Q: What does PET-MAD-S 1.6+D3(BJ) (machine-learned potential) give for C16H8N2 (P-1) (0.5 GPa)?
A: The atomic volume is 9.9 A^3/atom.
Experimentally, C16H8N2 (P-1) at ambient pressure has a volume of 10.40 Å³/atom (293 K, diffraction).